Calculations on B2 RuTi (P = 2 GPa) with PBEsol yield a volume of 14 Å³/atom. In the lab, RuTi (Pm-3m) at ambient pressure shows a volume of 14.47 Å³/atom (diffraction).
With MACE-MPA-0 (machine-learned potential), we obtain for PtIrGe2 in Pmc21 ((010) in-plane biaxial strain of -1.2%) a volume of 16 Å³/atom.